DFT results

crystal	space group	case	theory	result	experimental value
HgGa4P4Se	R3m	on the lattice of HgGa4As4Se	MS-B86bl	calculated VBM–CBM gap 0.49 eV	-
GaAlN2	P3m1	-	r²SCAN	volumetric mass density 4.743 g/cm^3; average nearest-neighbor distance 1.906 angstrom; a-axis length 3.145 angstrom; c lattice constant 5.096 angstrom; minimum distance from Ga to any other atom 1.934 angstrom	-
LaCu3Si	P4mm	-	MACE-MPA-0 (machine-learned potential)	polycrystalline shear modulus in the Voigt-Reuss-Hill approximation 41.12 GPa; modulus of elasticity (Hill average) 106.8 GPa; elastic tensor component C11 148.7 GPa; elastic tensor component C12 36.68 GPa; elastic tensor component C13 72.97 GPa; elastic tensor component C33 135.7 GPa	-
RbIrS2	R-3m	-	DFT-LDA	CBM effective mass 0.35 m_0	-
CaSiSeO6	P312	at the lattice parameters of CaGeSeO6	GGA-PBEsol	total (electronic + ionic) dielectric constant 11.2	-
zincblende BeO	-	-	DFT-LDA	atomic volume 6.7 Å3/atom	BeO (P63mc): volume = 6.90 Å³/atom (diffraction)
Nb4ZnAlC2	P-6m2	-	SevenNet-0 (machine-learned potential)	atomic volume 14.8 Å3/atom	-
NiCuIn4	P4/mmm	at 3 GPa	r²SCAN	a-axis length 4.341 angstrom; c lattice constant 6.179 angstrom; volumetric mass density 8.292 g/cm^3; average nearest-neighbor distance 2.650 angstrom; minimum distance from Cu to its nearest neighbors 2.686 angstrom; maximum distance from Cu to its first-shell neighbors 2.686 angstrom	-
Ca2BiSb2	Immm	+1.2% biaxial strain parallel to (100)	r²SCAN	calculated VBM–CBM gap 0.00 eV	-
Be2Zn2TeSe3	Pm	-	optB88-vdW	calculated VBM–CBM gap 1.28 eV	-
KN3	R-3m	-	MS1	direction-averaged hole mass mh (harmonic mean) 2.401 m_0	-
SrMgSe4	I222	-	GGA-PBEsol	polycrystalline transverse sound velocity 2.205 km/s; θD from the mean sound velocity 250.7 K	-